Calculated properties

According to PBE0@PBE, Si2N2O (Cmc21) (+2% uniaxial strain along [010]) has a theoretical smallest direct gap of 7.208 eV.
At the DFT-PBEsol level, InGaN2 (P3m1) (-2% biaxial strain in the (0001) plane) shows a theoretical smallest direct gap of 0.279 eV. As measured, In0.5Ga0.5N (alloy, wurtzite, P63mc) has a band gap of 1.75 eV (film, 295 K, optical absorption).
At the GFN1-xTB (tight binding) level, 6H-silicon carbide (P63mc) (uniaxial strain ∥ [0001]: +1.5%) shows a theoretical smallest direct gap of 2.940 eV. Measurements on unstrained SiC (3C, F-43m) find a smallest direct gap of 5.8 eV (X5v-X1c critical point transition, assigned with band calculation, reflectivity).
According to HSE06@PBE, cubic cadmium sulphide (F-43m) (uniaxial strain ∥ [111]: +1.2%) has a theoretical smallest direct gap of 1.991 eV. When unstrained CdS (cubic, F-43m) is measured, the band gap is 2.41 eV.
According to HSEsol, tetragonal Cu2BaS2 has a theoretical smallest direct gap of 1.263 eV. In experiments on Cu2BaS2 (α, Pnma), the band gap is 2.3 eV.
At the HSE06@PBE level, zinc aluminate spinel (Fd-3m) shows a theoretical smallest direct gap of 5.953 eV.
At the GW (G₀W₀@PBE) level, Janus SnSSe (P3m1) shows a theoretical smallest direct gap of 1.808 eV.
According to PBEsol+D3, B3 aluminum arsenide (-3.6% [110] uniaxial strain, lateral dimensions fixed) has a theoretical smallest direct gap of 1.893 eV. Experiment gives unstrained AlAs (F-43m) a smallest direct gap of 3.02 eV.
According to DFT-PBEsol, KF (potassium fluoride) (Fm-3m) has a theoretical smallest direct gap of 6.127 eV. When it is measured, the band gap is 10.9 eV.
At the HSEsol level, antifluorite lithium selenide shows a theoretical smallest direct gap of 4.313 eV.
According to WC, half-Heusler NiScSb (uniaxial strain ∥ [001]: +2.4%) has a theoretical smallest direct gap of 1.222 eV.
According to GW (G₀W₀@PBE), sphalerite (zinc sulphide) (biaxial ε_∥ = +1.6%, (001) plane) has a theoretical smallest direct gap of 3.242 eV. Measurements on unstrained ZnS (β, F-43m) find a band gap of 3.6 eV (0 K).
According to DFT-PBE, Na2PtH4 (I4/mmm) (-1% biaxial strain in the (001) plane) has a theoretical smallest direct gap of 2.105 eV.
According to hybrid DFT (HSE06), rock-salt calcium telluride (Fm-3m) (pressurized to 2 GPa) has a theoretical smallest direct gap of 3.458 eV.
According to DFT-PBE, perovskite KMgF3 (Pm-3m) has a theoretical smallest direct gap of 7.283 eV.
According to GW (G₀W₀@PBE), B1 sodium chloride (pressurized to 2 GPa) has a theoretical smallest direct gap of 8.331 eV. In experiments on NaCl (NaCl structure, Fm-3m) at ambient pressure, the band gap is 8.5 eV (approximate value).
At the DFT-PBE level, ZnBeS2 (P-4m2) (uniaxial strain ∥ [001]: -3.6%) shows a theoretical smallest direct gap of 3.163 eV.
According to rev-vdW-DF2, Hf2N2S (P-3m1) (at 3 GPa) has a theoretical smallest direct gap of 1.999 eV.
At the GW (G₀W₀@PBE) level, cubic strontium fluoride (Fm-3m) (pressurized to 20 GPa) shows a theoretical smallest direct gap of 11.29 eV.
At the DFT-PBE level, AlBN2 (P3m1) (uniaxial strain ∥ [1-100]: -2.25%) shows a theoretical smallest direct gap of 4.890 eV.
At the HSE06@PBE level, Al2SeS (R3m) (on the lattice of Ga2SeS) shows a theoretical smallest direct gap of 2.846 eV.
At the PBE+D4 level, magnesite (MgCO3) (R-3c) (+0.5% biaxial strain in the (0001) plane) shows a theoretical smallest direct gap of 5.553 eV.
At the HSE06@PBE level, Li2CN2 (I4/mmm) shows a theoretical smallest direct gap of 4.830 eV.
According to LDA (VWN), LaRbS2 (R-3m) has a theoretical smallest direct gap of 2.631 eV.